DFT results

Ba3GeO in No. 221 was studied in MACE-MPA-0 (machine-learned potential), where its G_Hill equals 21.99 GPa, its Young's modulus (Voigt–Reuss–Hill average) equals 55.99 GPa, its stiffness matrix element C11 equals 78.57 GPa, its stiffness matrix element C12 equals 22.39 GPa, its stiffness matrix element C44 equals 18.66 GPa and its Poisson's ratio ν_H in the Hill approximation equals 0.273.

Within HSE, CsScCdF6 in No. 149 is found to have a calculated E_gap of 7.32 eV.

Within MACE-MPA-0 (machine-learned potential), Ru4NiCu5 in P3m1 is found to have a lowest zone-center optical phonon frequency (negative if imaginary) of 36.28 cm^-1.

MgScRhPt in No. 216 was studied in HSE, where its K_0 equals 143 GPa.

Within GW (G0W0 from HSE06), ordered In0.5Al0.5P in No. 156 (fixed InAlAs2 cell) is found to have a calculated minimum direct band gap of 2.015 eV. In the lab, In0.5Al0.5P (zincblende random alloy, F-43m) shows a smallest direct gap of 2.6 eV (film, low-temperature optical absorption).

Within SevenNet-l3i5 (machine-learned potential), TiTa2NbO8 in C222 is found to have a volume per atom of 12.7 Å3/atom.

Within GGA-PBEsol, Ir4Sb4TeS3 in No. 146 is found to have a stiffness matrix element C13 of 97.18 GPa, a stiffness matrix element C33 of 236.7 GPa, a stiffness matrix element C44 of 100.4 GPa, a median photon energy hν for optical transitions of 3.385 eV, a Poisson's ratio ν_H in the Hill approximation of 0.257 and a longitudinal sound speed in the polycrystalline material of 5.043 km/s.

BaPbZr2O6 in No. 38 (fixed BaPbTi2O6 cell) was studied in r²SCAN, where its calculated minimum direct band gap equals 3.769 eV.

Gd4PtHg2Ga in Pmmm (-0.75% uniaxial strain along [010]) was studied in HISS, where its magnetic moment per atom equals 3.65 μB per atom.

RhN2 (rhodium pernitride) in No. 58 (+0.8% axial strain in the [010] direction) was studied in BLYP, where its N(E) within ~0.2 eV of E_F equals 0.541 states/eV per atom.

Within GGA-PBEsol, BaLuFe2O5 in No. 123 is found to have a density of 7.889 g/cm3, a nearest-neighbor distance averaged over all atoms of 2.074 Å, a length of lattice vector a of 3.835 Å, a cell length c of 7.212 Å and a mean distance d_avg of the 8 nearest atoms from the Lu site of 2.364 Å.

Zn2SbV3O8 in R-3m was studied in optPBE-vdW (remark: not the ground state), where its volume per atom equals 11.8 Å3/atom.

Within r²SCAN, NaHTe in No. 11 is found to have a lowest zone-center optical phonon frequency (negative if imaginary) of 36.09 cm^-1, an average high-frequency dielectric constant of 4.125 and a directionally averaged long-wavelength refractive index of 2.031.

Na3Mn2BiO6 in No. 5 (biaxial ε_∥ = +0.75%, (001) plane) was studied in r²SCAN, where its volume per atom equals 12.3 Å3/atom.

Within r²SCAN, ordered Fe2Si1.5Ge1.5 in No. 21 is found to have a volume per atom of 12.5 Å3/atom.

Within PET-MAD-S 1.6 (machine-learned potential), Cs3LuF6 in No. 225 is found to have a stiffness matrix element C11 of 72.85 GPa, a stiffness matrix element C12 of 12.02 GPa and a stiffness matrix element C44 of -6.91 GPa.

Within GGA-PBEsol, PbCd5Se4Te2 in No. 156 is found to have a heat of formation of -0.43 eV atom⁻¹.

trippkeite copper(II) metaarsenite (biaxial ε_∥ = -0.75%, (110) plane) was studied in r2SCAN+D3(BJ), where its volume per atom equals 14.3 Å3/atom. Experimentally, unstrained CuAs2O4 (P42/mbc) has a volume of 14.69 Å³/atom (diffraction).

Within MACE-MPA-0 (machine-learned potential), NbMoO5 in No. 129 is found to have a K_0 of 81 GPa.

Within r2SCAN+rVV10, orthorhombic dichromium boride (+3% axial strain in the [100] direction) (remark: doubtful: the average over energy may be far from the value at the Fermi level itself, and can even change the other way) is found to have a N(E) within ~0.4 eV of E_F of 0.762 states/eV per atom.

Within HSE, Na4BaAs2 in R-3m (+1% biaxial strain in the (10-10) plane) is found to have a cell length c of 26.46 Å, a density of 3.281 g/cm3, a nearest-neighbor distance averaged over all atoms of 3.024 Å, a minimum first-shell coordination distance d_min of Ba of 3.548 Å, a distance from Ba to its farthest first-shell neighbor of 3.688 Å and a strain component in the direction normal to (10-10) of -0.530 %.

Mg7Tl in No. 187 was studied in PBEsol+D3, where its N(E) within ~0.2 eV of E_F equals 0.406 states/eV per atom.

Within SevenNet-l3i5 (machine-learned potential), BiInF6 in No. 147 (remark: doubtful: it relaxed to a cell whose proportions differ from the given one's by over 8%) is found to have a volume per atom of 18.9 Å3/atom.

Within HSE, Fe3Al3Si in No. 166 is found to have a heat of formation of 0.18 eV atom⁻¹.

Ag3Sn in No. 225 was studied in LAK, where its N(E) within ~0.2 eV of E_F equals 0.236 states/eV per atom and its average Fermi velocity equals 11.53 10⁵ m/s.

Within DFT-LDA, K3AuGe4 in No. 59 (remark: doubtful) is found to have a harmonic mean of the directional hole effective masses of 0.945 m_e.

Within MACE-MPA-0 (machine-learned potential), Co2Pd2Cu3 in Imm2 (-1% uniaxial strain along [100]) is found to have a volume per atom of 12.8 Å3/atom.

Within r2SCAN+D3(BJ), RePtS2Se2 in Cm is found to have a volume per atom of 19.7 Å3/atom.

Ba2HfGeO6 in No. 123 was studied in GGA-PBEsol, where its density equals 7.760 g/cm3, its nearest-neighbor distance averaged over all atoms equals 2.139 Å, its length of lattice vector a equals 4.093 Å, its cell length c equals 7.941 Å and its mean distance d_avg of the 6 nearest atoms from the Hf site equals 2.067 Å.

HfIrSi in P-62m was studied in PBEsol+SOC, where its N(E) within ~0.2 eV of E_F equals 0.464 states/eV per atom.

CrMoPt2Ni12 in No. 65 was studied in optB88-vdW, where its N(E) within ~0.4 eV of E_F equals 1.393 states/eV per atom, its spin polarization around the Fermi energy equals 14.07 % and its maximum spin magnetic moment on a single atom equals 1.635 Bohr magnetons.

Within PET-MAD-S 1.6 (machine-learned potential), Zr3TiC2Ga2 in No. 156 (fixed Zr3TiC2Sn2 cell) is found to have a G_Hill of 77.81 GPa, a Young's modulus (Voigt–Reuss–Hill average) of 180.9 GPa, a stiffness matrix element C11 of 230.4 GPa, a stiffness matrix element C12 of 42.39 GPa, a stiffness matrix element C13 of 30.16 GPa and a stiffness matrix element C33 of 154.1 GPa.